Q: What does r2SCAN+U give for ThFeI₅Br in #9?
A: The density is 4.88 g/cm3 and the decomposition energy ΔEd (compound minus competing phases) is 20 meV per atom.

Task: estimate the r²SCAN result for Ga₁₂PdU₄ in #229.
Answer: formation energy -0.5 eV/atom

Q: What does r2SCAN+rVV10 give for InAuO₂ in #166?
A: The formation energy is -1.2 eV/atom.

Task: estimate the HSE result for Zr3O4S2 in Imm2.
Answer: calculated minimum direct energy gap 3.52 eV

Task: estimate the r²SCAN result for VTi₄O₅ in #12.
Answer: G 115 GPa and Young modulus 288 GPa

Task: estimate the r²SCAN result for MoTaLiO₆ in #113.
Answer: magnetic moment per atom 0.0 μ_B/atom

Task: estimate the r²SCAN result for Co₄CaKAs₄ in #123 (non-spin-polarized).
Answer: G 37.1 GPa and Young modulus 93.6 GPa

Q: What does HSE give for HfCu₂Li₂S₄ in #166?
A: The calculated electronic band gap is 0.0 eV.

Q: What does GGA-PBE give for OsHo₄Br₄ in #15 (remark: 4f moments left out)?
A: The magnetic moment per atom is 0.0 μ_B/atom.

Task: estimate the r2SCAN+U result for PtFeKF₆ in #216.
Answer: largest local moment 3.98 μB, saturation magnetization 0.25 T and energy change from FM to the most stable non-FM ordering 80 meV per magnetic atom

Task: estimate the r2SCAN+rVV10 result for Lu₂Po₂Se in #166.
Answer: formation energy -1.4 eV/atom

Task: estimate the r2SCAN+rVV10 result for ArAs₂ in #164.
Answer: density 3.51 g/cm3, decomposition energy ΔEd (compound minus competing phases) 27 meV per atom and E_coh 2.05 eV/atom

Q: What does GGA-PBE give for Hf3Ge2 in P4/mbm?
A: The volume per atom is 19 Å³ per atom.

Task: estimate the PBEsol+DMFT at 600 K with a fixed double counting, paramagnetic result for GaZnIr₄Mn₂ in #166 (double counting: fixed, kelvin: 600).
Answer: paramagnetic DMFT band gap 0.0 eV, largest screened local moment along one axis from paramagnetic DMFT 3.5 μB and largest unscreened (instantaneous) local moment along one axis within DMFT 3.68 μB

Task: estimate the HSE result for CaBaLi₂I₆ in #38.
Answer: calculated minimum direct energy gap 4.24 eV

Q: What does r²SCAN give for AlMg₂LiGe₂ in #115?
A: The formation energy is -0.3 eV/atom.

Q: What does r²SCAN give for FePd(CN)2 in R-3m?
A: The volume per atom is 12 Å³ per atom.

Task: estimate the HSE result for GaLiS₂ in #122.
Answer: calculated electronic band gap 4.2 eV
In the lab, GaLiS2 (orthorhombic Pna21) shows a band gap of 4.15 eV (single crystal, optical absorption).

Task: estimate the r²SCAN result for AuGeAs in #5.
Answer: volume per atom 22 Å³ per atom

Q: What does r2SCAN+U give for FeHPO₄ in #4?
A: The density is 3.40 g/cm3.

Q: What does r²SCAN give for Sr2PtGeO6 in Fm-3m?
A: The volume per atom is 12 Å³ per atom.

Q: What does GGA-PBE give for IrRbTe₂ in #166?
A: The magnetic moment per atom is 0.0 μ_B/atom.

Q: What does G0W0 with the Bethe-Salpeter equation (from r2SCAN) give for LuB₃O₆ in #29 (remark: estimated for the indirect exciton, with the direct one at 7.74 eV)?
A: The calculated optical band gap (G0W0-BSE) is 7.57 eV.

Q: What does GGA-PBE give for L21 GaTaFe₂?
A: The formation energy is -0.3 eV/atom.

Q: What does GGA-PBE give for Be₄RhLi in #216?
A: The incompressibility is 125 GPa.

Task: estimate the r²SCAN result for TcOsBiO₆ in #163.
Answer: largest local moment 1.60 μB and saturation magnetization 0.00 T

Q: What does r²SCAN give for wolframite-type TaScO₄?
A: The density is 6.89 g/cm3, the decomposition energy ΔEd (compound minus competing phases) is -72 meV per atom and the E_coh is 7.35 eV/atom.

Q: What does r²SCAN give for TaHfO₃N in #4?
A: The volume per atom is 11 Å³ per atom.

Q: What does GGA-PBE give for SnRhFe₂ in #216?
A: The magnetic moment per atom is 1.3 μ_B/atom.

Task: estimate the HSE result for ThP₂Se₆ in #84.
Answer: calculated electronic band gap 2.6 eV

Q: What does GGA-PBE give for BaF₂ in #180?
A: The density is 5.52 g/cm3, the decomposition energy ΔEd (compound minus competing phases) is 312 meV per atom and the E_coh is 4.98 eV/atom.
Measurements on BaF2 (Fm-3m) find a density of 4.83 g/cm³ (293 K) and a cohesive energy of 366.7 kcal/mol.

Q: What does r²SCAN give for Ba2H3PO3(HPO3)2 in P1?
A: The density is 3.13 g/cm3, the decomposition energy ΔEd (compound minus competing phases) is 29 meV per atom and the E_coh is 4.78 eV/atom.